Computed values

r2SCAN run on HfZrNb2N4 [P-6m2], C substituting for N (next to 3 Nb and 3 Zr), 1 in 16 finished: average DOS within approximately ±0.4 eV of the Fermi level = 0.368 states/eV per atom
LAK run on ordered Cs2PbCl2I1.5Br0.5 [Amm2] (remark: doubtful: it includes the strain energy of another functional's geometry) finished: enthalpy of formation = -1.82 eV per atom
rev-vdW-DF2 run on (0 1 0) Au3In2Sn surface [P2_1/m], 7.7 Å thick finished: work function φ = 4.19 eV
PBEsol run on Cu2CdSiS2Te2 [Fmm2], (110) surface, 14.4 Å film finished: E_surf = 0.45 J m-2
PBEsol run on Co5IrPd6 [P3m1], pair arrangement: intermediate finished: average DOS within approximately ±0.4 eV of the Fermi level = 1.139 states/eV per atom, electron spin polarization in an energy window around E_F = -41.67 %, net spin magnetization integrated over the cell = 23.97 Bohr magnetons, maximum site-projected spin moment = 2.010 Bohr magnetons, pair binding energy (negative = bound) = 0.077 eV
PBEsol run on ordered Si0.5Ge0.25Sn0.25 [Pmm2], neutral Sn vacancy (V_Sn) (next to 2 Ge and 2 Sn), 32-site supercell finished: average DOS within approximately ±0.4 eV of the Fermi level = 0.189 states/eV per atom
WC run on (1 0 0) Y2Ni2Sn surface [P4/mbm], 7.3 Å thick (remark: doubtful: it includes the strain energy of another functional's geometry) finished: E_surf = 1.68 J m-2
PET-MAD-S 1.6 (machine-learned potential) run on Au4In3Sb [Pmm2], Ag substituting for Au (next to 2 Au, 3 In and 4 Sb), 1 in 16 (remark: doubtful: it relaxed to a cell whose proportions differ from the given one's by over 8%) finished: substitution energy = 0.29 eV
PBEsol run on Be2CuGaS4 [I-42m] finished: average ε_∞ = 6.682, mean long-wavelength refractive index = 2.585, refractive index difference n_e − n_o = 0.023
mTASK run on ordered AgBr0.75I0.25 [I-42m], neutral Br vacancy (V_Br) (site 2 of 2), 32-site supercell finished: calculated largest spacing between adjacent energy levels near the Fermi level = 2.716 eV, calculated gap between the highest occupied and lowest unoccupied levels = 0.383 eV; vs measured: undoped AgBr0.75I0.25 (alloy, Fm-3m): band gap 2.45 eV (4.2 K, analysis of the indirect optical absorption edge)
BLYP run on Ca5P3H [P63/mcm], neutral Ca interstitial, 36-atom cell, from the pure elements (remark: doubtful: it includes the strain energy of another functional's geometry) finished: ΔE_f = 3.39 eV
PBEsol run on UCo4B [P6/mmm], Sr at the U position (Sr_U) (18-fold site), site fraction 1/6 (remark: doubtful) finished: average DOS within approximately ±0.4 eV of the Fermi level = 1.183 states/eV per atom, electron spin polarization in an energy window around E_F = -32.39 %, net spin magnetization integrated over the cell = 6.292 Bohr magnetons, maximum site-projected spin moment = 1.245 Bohr magnetons
HSE06 run on (1 0 0) Cs2CaI4 surface [I4/mmm], 15.1 Å thick finished: calculated band gap = 4.51 eV
PBEsol run on Sc6Se5S [C2/m], neutral S self-interstitial (S_i), supercell size: 36 atoms, reference: pure elements finished: ΔE_f = 1.95 eV
SevenNet-0 (machine-learned potential) run on (1 1 0) Ta2NbRu surface [Fm-3m], 11.3 Å thick finished: E_surf = 2.17 J m-2
PBEsol run on (11-20) BaSrNCl surface [R3m], 7.9 Å thick finished: electron affinity (EA) = 1.33 eV
PBEsol run on Y4HfCN4 [I4/m] finished: average DOS within approximately ±0.4 eV of the Fermi level = 0.137 states/eV per atom, formation energy referenced to the I4/m phases of Y4HfN5 and Y4HfC5 = -45.68 meV/atom
r2SCAN run on vanadium (V) [Im-3m] finished: average DOS within approximately ±0.4 eV of the Fermi level = 1.609 states/eV per atom
PBEsol run on Ti2PdSi2 [P4/mbm] finished: lowest Γ-point phonon frequency excluding acoustic modes (imaginary reported as negative) = 110.9 cm-1
HSE06 run on (0 1 0) ordered Hg0.5Zn0.5S0.5Se0.5 surface [Pm], 18.1 Å thick finished: electron affinity (EA) = 4.41 eV
MVS run on (1 1 0) Sc5CN4 surface [I4/m], 10.1 Å thick finished: average DOS within approximately ±0.2 eV of the Fermi level = 0.292 states/eV per atom
r2SCAN run on Cu3AsS4 [P-43m], Cd at the As position (Cd_As), site fraction 1/4 finished: unit-cell parameter a = 5.279 Å, avg. dopant–NN distance (4 neighbors) = 2.509 Å, change in cell volume per atom = 1.153 %
HSE06 run on YMnCrSi2 [I-4m2], Cu at the Mn position (Cu_Mn), site fraction 1/5 finished: average DOS within approximately ±0.4 eV of the Fermi level = 0.263 states/eV per atom, electron spin polarization in an energy window around E_F = -16.37 %, net spin magnetization integrated over the cell = 3.393 Bohr magnetons, maximum site-projected spin moment = 4.013 Bohr magnetons
PBEsol run on DyCoGa5 [P4/mmm], neutral Ga vacancy (V_Ga) (12-fold site), 28-site supercell finished: mean radial shift ⟨Δr⟩ of the defect's first neighbours (negative if inward) = -0.028 Å, maximum displacement of a host atom from its unrelaxed position = 0.051 Å
LDA run on ScRhPtZn [F-43m], neutral Rh on the Pt site (Rh_Pt), supercell size: 32 atoms, reference: pure elements (remark: doubtful: it includes the strain energy of another functional's geometry) finished: ΔE_f = 0.26 eV
HSE06 run on Sc3RhGaAl2Sn2 [Amm2] finished: average DOS within approximately ±0.2 eV of the Fermi level = 0.249 states/eV per atom
r2SCAN+rVV10 run on NbPd5Zn [P4/mmm], neutral Zn vacancy (V_Zn), 28-site supercell finished: average DOS within approximately ±0.4 eV of the Fermi level = 0.418 states/eV per atom
PET-OMat-S (machine-learned potential) run on Mn3Fe5 [R-3m] (remark: not the ground state) finished: lowest Γ-point phonon frequency excluding acoustic modes (imaginary reported as negative) = 55.11 cm-1
PET-OMat-S (machine-learned potential) run on Ta3WTi2C6 [P-1], neutral Ta-on-Ti antisite, 24-atom cell, from the pure elements finished: ΔE_f = 0.74 eV
rVV10 run on neodymium tritelluride (NdTe3) [Cmcm], freestanding sheet, 2-layer-thick film finished: electron spin polarization in an energy window around E_F = 41.80 %, maximum site-projected spin moment = 3.148 Bohr magnetons
r2SCAN+rVV10 run on wurtzite gallium arsenide, Mo at the Ga position (Mo_Ga), site fraction 1/18 finished: net spin magnetization integrated over the cell = 1 Bohr magnetons, maximum site-projected spin moment = 0.768 Bohr magnetons
MACE-MPA-0 (machine-learned potential) run on Ba2TiTaO6 [Fm-3m], neutral Ti vacancy (V_Ti), supercell size: 40 atoms, reference: pure elements finished: ΔE_f = 4.24 eV